- HfSnS4 (space group Pmn21, no. 31), at p = 20 GPa: GGA-PBE harmonic average of the effective mass of holes over crystal directions 0.259 mₑ
- LaPdGa2 (space group Cmmm, no. 65), -1% uniaxial deformation along [001]: MACE-MPA-0 (machine-learned potential) E(ε) − E(0) 0.419 meV atom⁻¹, applied uniaxial stress (σ > 0 for tension) -0.607 GPa
- HfGe (space group P-3m1): PET-MAD-S 1.6 (machine-learned potential) atomic volume 20 Å^3/atom
- CuSe2O5 (space group C2/c), -1.5% biaxial strain in the (010) plane: rev-vdW-DF2 (remark: not the ground state) largest local spin magnetic moment μ_spin 0.567 μB, E(ε) − E(0) 1.233 meV atom⁻¹, average of the two in-plane principal stresses (tension taken as positive) -0.780 GPa; vs measured: CuSe2O5 (C2/c): ordered moment = 0.52 μB (for Cu, at 6 K, by neutron diffraction, on a single crystal)
- Co3AsO4F3 (space group R3, no. 146): PBE+U magnetic moment 0.0 μB per atom
- CoPtNi2Al4 (space group I4/mmm), -1.5% biaxial strain in the (001) plane: r2SCAN+rVV10 density of states within about 0.2 eV of the Fermi energy 0.338 states/eV per atom, spin polarization near the Fermi level -12.69 %, largest local spin magnetic moment μ_spin 1.362 μB
- ordered Cs0.5K0.5 (space group Pm-3m, no. 221), -1% equibiaxial strain in (001): PET-OMat-S (machine-learned potential) E(ε) − E(0) -0.522 meV atom⁻¹, average of the two in-plane principal stresses (tension taken as positive) 0.032 GPa
- CaF2-type cobalt disilicide, at p = 6 GPa: PW91 lowest Γ-point phonon frequency excluding acoustic modes (imaginary reported as negative) 340.6 cm⁻¹
- BaAl2TiO6 (space group R32): r2SCAN+D3(BJ)-ATM harmonic average of the effective mass of holes over crystal directions 1.008 mₑ
- tetragonal tungsten silicide (space group I4/mmm, no. 139), -1.2% uniaxial deformation along [001]: PET-MAD-S 1.6 (machine-learned potential) (remark: without LO-TO splitting) maximum zone-center phonon frequency (no LO-TO splitting) 461 cm⁻¹; vs measured: WSi2 (I4/mmm): highest zone-centre phonon = 450 cm⁻¹ (film, Raman scattering)
- SrCaPI (space group Pmm2, no. 25): GW (G0W0@PBEsol) computed energy band gap 1.7 eV
- TaVO4 (space group Cmmm), on the lattice of TaNbO4: PW91 magnetic moment 0.3 μB per atom